Calculated properties

AlN₂Sc [P4̄m2] (at 2 gigapascals) was studied in r2SCANh, where its calculated band-gap energy equals 3.21 eV.
Within HSE06, B19 PtTi (remark: without LO-TO splitting) is found to have an ω_max(Γ) of 260 1/cm.
Within MACE-MPA-0 (machine-learned potential), LaAuSb [P63mc] is found to have a volume per atom of 27.7 Å³ per atom. In experiments on LaAuSb (P63/mmc), the volume is 26.13 Å³/atom (295 K, diffraction).
CaN₂Ta [R3̄m] was studied in LDA (remark: doubtful: it includes the strain energy of another functional's geometry), where its enthalpy of formation equals -1.91 eV per atom. Experimentally, CaN2Ta (R-3m) has a formation enthalpy of -643.7 kJ/mol (powder, high-temperature oxide melt drop solution calorimetry).
AgIn₂LiSSe₃ [P1] was studied in HSE12s, where its bulk modulus K equals 42 GPa.
SeTe₃Zn₄ [P4/mmm] was studied in HISS (remark: without LO-TO splitting), where its ω_max(Γ) equals 149 1/cm.
Within LDA, PbTe₃ [P4/mmm] (with the lattice vectors of SnTe₃) (remark: doubtful) is found to have a DOS within ~0.2 eV of EF of 0.433 states/eV per atom and an average vF of 10.40 10⁵ m/s.
Br₂Cs₂I₄InSc [P1̄] was studied in AM05 (remark: doubtful: it includes the strain energy of another functional's geometry), where its enthalpy of formation equals -1.40 eV per atom.